Simulation summary

Q: What does GW (G0W0 from PBE) give for gamma-InSe in R3m?
A: The theoretical bandgap energy is 0.9 eV.
As measured, it has a band gap of 1.26 eV (300 K, Photoluminescence).

Q: What does DFT (PBEsol) give for orthorhombic HfO$_4$Sn in Cmmm, #65 (+2.4% uniaxial strain along [001], other dimensions held)?
A: The theoretical bandgap energy is 2.1 eV.